First-principles data

Within PBE, rubidium hydroxide (RbOH) (Cmcm, #63) ((001) plane strained biaxially by -1%) is found to have a volume of 18.2 Å³ per atom.
NbWCN (P3m1, #156) was studied in PBE, where its volume equals 10.9 Å³ per atom.
AgCuSe (Cmcm) (at 5 GPa) was studied in PBEsol (remark: doubtful), where its volume equals 17.1 Å³ per atom. In experiments on AgCuSe (Pmmn) at ambient pressure, the volume is 17.57 Å³/atom (diffraction).
Within PBE, MnPtAs (P-62m) (spins alternating (0001) planes) is found to have a density of 11.08 g/cc and a mean nearest-neighbour distance of 2.524 Å.
rock-salt CdTe (Fm-3m) was studied in r²SCAN+D4, where its near-Fermi-level density of states (DOS, window half-width ≈ 0.2 eV) equals 0.342 states/eV per atom and its average v_F equals 5.013 10⁵ m/s.
Within PBE, cubic barium titanium oxide is found to have a volume of 13.0 Å³ per atom. Experimentally, BaTiO3 (Pm-3m) has a volume of 12.87 Å³/atom (diffraction).
Within MACE-MPA-0 (machine-learned potential), hexagonal YFO (P63/mmc, #194) (remark: not the ground state) is found to have a volume of 13.2 Å³ per atom. As measured, YFeO3 (Pnma) has a volume of 11.19 Å³/atom (diffraction).
Sc2InN3 (Immm) (-3% uniaxial strain along [010]) was studied in PBE, where its maximum first-shell bond length around indium equals 2.386 Å and its average transverse strain equals 0.922 %.
CrTi3MoN5 (I4mm, #107) was studied in LDA (remark: not the ground state; doubtful: it includes the strain energy of another functional's geometry), where its heat of formation equals -1.79 eV per atom.
Within PBE, α-quartz germanium oxide (P3121, #152) (uniaxially strained by +1.5% along [11-20], zero transverse strain) is found to have a strain energy per atom of 0.509 meV atom⁻¹ and an applied uniaxial stress (σ > 0 for tension) of 0.882 GPa.
CoNiGeSi (Pmm2) (-2% biaxial strain in the (100) plane) was studied in optB86b-vdW (remark: doubtful: it relaxed to a cell whose proportions differ from the given one's by over 8%), where its volume equals 12.0 Å³ per atom.
Within vdW-DF-C09, RuWO5 (P4/nmm, #129) (remark: doubtful: it includes the strain energy of another functional's geometry) is found to have a ΔE relative to the I4mm configuration of -26.04 meV atom⁻¹.
Within PET-OMat-S (machine-learned potential), B4PAsSb2 (Pm, #6) is found to have a volume of 15.4 Å³ per atom.
Li7VAs4 (C2/c, #15) was studied in PBEsol, where its volume equals 17.7 Å³ per atom.
Within PBEsol, V2O2Se (I4/mmm, #139) is found to have a heat of formation of -1.52 eV per atom.
Within SevenNet-l3i5 (machine-learned potential), α-germanium is found to have a volume of 23.8 Å³ per atom. In experiments on it, the volume is 22.63 Å³/atom (diffraction).
Within rev-vdW-DF2, MoSeTe (P-6m2, #187) is found to have an elastic stiffness c33 of 49.66 GPa and an elastic stiffness c44 of 18.76 GPa.
SrCaZr2O6 (I-42m) (-1% uniaxial strain along [001]) was studied in PBEsol, where its strain energy per atom equals 1.513 meV atom⁻¹ and its applied uniaxial stress (σ > 0 for tension) equals -3.481 GPa.
Within MACE-MPA-0 (machine-learned potential), WTaCAl (R3m) is found to have a bulk modulus of 177 GPa.
WMoIrAg (Pmm2, #25) was studied in RPBE, where its near-Fermi-level density of states (DOS, window half-width ≈ 0.2 eV) equals 0.680 states/eV per atom and its average v_F equals 3.969 10⁵ m/s.
nickel (Ni) (Fm-3m, #225) was studied in LDA, where its bulk modulus equals 271 GPa. Measurements on Ni (Fm-3m) find a bulk modulus of 176 GPa (fcc, commercial purity).
WMoS3Se (P3m1, #156) was studied in HSE06@PBE, where its computed minimum direct band gap equals 2.276 eV.
Within optB88-vdW, Na2ZrWCl6 (P-3m1) is found to have a heat of formation of -1.38 eV per atom.
In6P3As2Sb (P1, #1) was studied in PBEsol+D3, where its heat of formation equals -0.15 eV per atom.